Benchmark for Ba3Sn2O7 (I4/mmm)

### Lattice constant a
| source | value | notes |
|---|---|---|
| lab | 4.129 Å | powder |
| DFT (PBE) | 4.198 Å | calculated |
| DFT (r2SCAN) | 4.148 Å | calculated |
| DFT (PBEsol) | 4.143 Å | calculated |

### Lattice constant c
| source | value | notes |
|---|---|---|
| lab | 21.46 Å | powder |
| DFT (r2SCAN) | 21.56 Å | calculated |
| DFT (PBEsol) | 21.39 Å | calculated |
| DFT (PBE) | 21.67 Å | calculated |